Simulation summary

## SCl4 in I-43m
r2SCAN results
volume per atom: 27.9 A^3/atom

## NiAl₂O₄ in R3m
r2SCAN+U results
volume per atom: 9.4 A^3/atom

## TaTe₂Br₆ in P1̄
r2SCAN+D4 results
volume per atom: 33.7 A^3/atom
measured: volume = 32.77 Å³/atom (diffraction)

## TiVSn in P-3m1
PBE results
volume per atom: 17.5 A^3/atom